First-principles data

With DFT (PBEsol), we obtain for MgSnSe2 in P4/mmm a cell volume per atom of 24 Å³ per atom.
With hybrid DFT (HSE06), we obtain for TiRuSi in Pnma, no. 62 (under uniaxial strain of +1% in the [010] direction) a cell volume per atom of 14 Å³ per atom. In experiments on unstrained TiRuSi (Ima2), the volume is 14.16 Å³/atom (diffraction).
With hybrid DFT (HSE06), we obtain for Pt$_{2}$ZnSi$_{2}$ in P$\bar{3}$m1, no. 164 (at a pressure of 8 GPa) a cell volume per atom of 15 Å³ per atom.
Calculations on Sc$_{6}$Zn$_{5}$Al in Cmmm, no. 65 with DFT (LDA) yield a cell volume per atom of 17 Å³ per atom.
With MACE-MPA-0 (machine-learned potential), we obtain for LiSmS$_{2}$ in R$\bar{3}$m, no. 166 a cell volume per atom of 22 Å³ per atom.
Calculations on CdRhBr$_{6}$ in R$\bar{3}$, no. 148 with DFT (r2SCAN) yield a cell volume per atom of 27 Å³ per atom.
Calculations on V2Co3Pd in C2 with SOGGA11 yield a cell volume per atom of 13 Å³ per atom.
With hybrid DFT (HSE06), we obtain for BeCd3S4 in I-42m a cell volume per atom of 22 Å³ per atom.
Calculations on C$_{16}$H$_{24}$F$_{4}$CuN$_{2}$ in C2, no. 5 with r2SCAN+D3(BJ) yield a cell volume per atom of 9 Å³ per atom.
With DFT (r2SCAN), we obtain for PbHOBr in P6$_{3}$mc, no. 186 a cell volume per atom of 20 Å³ per atom.
Calculations on In$_{3}$AlGaPAs$_{4}$ in C2, no. 5 ((100) in-plane biaxial strain of -1.5%) with DFT (PBEsol) yield a cell volume per atom of 25 Å³ per atom.
With DFT (r2SCAN), we obtain for Hf3AlC in Cmcm a cell volume per atom of 17 Å³ per atom.
Calculations on FeGa$_{6}$Ge$_{2}$ in P$\bar{6}$2m, no. 189 with optPBE-vdW yield a cell volume per atom of 18 Å³ per atom.
Calculations on PbMgSeTe in Pmn21 with hybrid DFT (HSE06) yield a cell volume per atom of 31 Å³ per atom.
Calculations on V$_{7}$Pd in I4/mmm, no. 139 with PET-OMAD-S (machine-learned potential) yield a cell volume per atom of 13 Å³ per atom.
Calculations on SrSnHf$_{2}$O$_{6}$ in R3, no. 146 with DFT (PBEsol) yield a cell volume per atom of 15 Å³ per atom.
With DFT (r2SCAN), we obtain for Fe$_{5}$Al$_{3}$ in Cmmm, no. 65 (under uniaxial strain of -1.5% in the [001] direction) (remark: doubtful: it relaxed to a cell whose proportions differ from the given one's by over 8%) a cell volume per atom of 12 Å³ per atom.
Calculations on RuCoNi$_{2}$Si$_{8}$ in R$\bar{3}$m, no. 166 (at a pressure of 3 GPa) with hybrid DFT (HSE06) yield a cell volume per atom of 13 Å³ per atom.
With DFT (PBEsol), we obtain for Zr$_{3}$Ta$_{3}$Ir$_{2}$ in Pmm2, no. 25 a cell volume per atom of 18 Å³ per atom.
Calculations on ZrTa$_{2}$NiSi$_{4}$ in Pmm2, no. 25 (at a pressure of 3 GPa) with MACE-MPA-0 (machine-learned potential) yield a cell volume per atom of 15 Å³ per atom.
Calculations on Ti$_{4}$Co$_{3}$IrAs$_{4}$ in P$\bar{4}$3m, no. 215 with PET-OMat-S (machine-learned potential) yield a cell volume per atom of 15 Å³ per atom.
Calculations on HfMnTe$_{4}$ in P$\bar{3}$m1, no. 164 with rev-vdW-DF2 yield a cell volume per atom of 27 Å³ per atom.
With DFT (PBEsol), we obtain for wurtzite CdSe in P63mc a cell volume per atom of 28 Å³ per atom. In the lab, it shows a volume of 28.05 Å³/atom (diffraction).
With mBEEF, we obtain for MgSnBi₂ in No. 122 (1.5 GPa) a cell volume per atom of 36 Å³ per atom.
Calculations on NaZnSeH in R$\bar{3}$m, no. 166 with PET-OMAD-S (machine-learned potential) yield a cell volume per atom of 18 Å³ per atom.
Calculations on In$_{3}$GeBi in P2$_{1}$/m, no. 11 with hybrid DFT (HSE06) yield a cell volume per atom of 27 Å³ per atom.
Calculations on CdGa$_{2}$SiO$_{6}$ in P$\bar{6}$m2, no. 187 with r2SCAN+D3(BJ) yield a cell volume per atom of 11 Å³ per atom.
Calculations on Li$_{2}$SnGeS$_{4}$ in Cm, no. 8 ((100) in-plane biaxial strain of -0.5%) with LAK yield a cell volume per atom of 22 Å³ per atom.
Calculations on Y$_{3}$TiCo$_{8}$ in R3m, no. 160 with DFT (r2SCAN) (remark: doubtful) yield a cell volume per atom of 15 Å³ per atom.
With GFN1-xTB (tight binding), we obtain for W$_{3}$MoS$_{8}$ in Imm2, no. 44 (at a pressure of 4 GPa) a cell volume per atom of 16 Å³ per atom.
Calculations on Al$_{6}$C$_{3}$N$_{2}$ in R$\bar{3}$m, no. 166 with DFT (PBEsol) yield a cell volume per atom of 11 Å³ per atom. When Al6C3N2 (R-3m) is measured, the volume is 11.08 Å³/atom (diffraction).
With DFT (r2SCAN), we obtain for thortveitite-type Zn$_{2}$V$_{2}$O$_{7}$ ((001) in-plane biaxial strain of -4.5%) a cell volume per atom of 12 Å³ per atom. Experiment gives unstrained Zn2V2O7 (C2/m) a volume of 12.71 Å³/atom (diffraction).